Computed values

crystal  symmetry  system  method  result  observed
wurtzite gallium phosphide  P63mc, #186  -  r2SCAN  cell parameter a 3.841 angstrom; c-axis lattice parameter 6.335 angstrom; ρ_calc 4.131 g cm⁻³; ⟨dNN⟩ 2.357 angstrom; mean Ga–neighbor distance (4 nearest neighbors) 2.360 angstrom  GaP (P63mc): a = 3.839, c = 6.34 Å (nanostructure, powder X-ray diffraction); GaP (cubic -43m, F-43m): density 4130 kg/m³, or 4.13 g/cm³
In2Ga3P4Sb  R3m, #160  +0.8% isotropic strain within the (0001) plane  r2SCAN  cell parameter a 4.115 angstrom; c-axis lattice parameter 49.95 angstrom; ρ_calc 4.655 g cm⁻³; ⟨dNN⟩ 2.449 angstrom; shortest In nearest-neighbour distance 2.535 angstrom; maximum distance from In to its first-shell neighbors 2.564 angstrom  -